First-principles data

rev-vdW-DF2 predicts that Th3P4-type La3Se4 has a cell parameter a of 9.036 Å. Measurements on it find a = 9.06 Å (diffraction).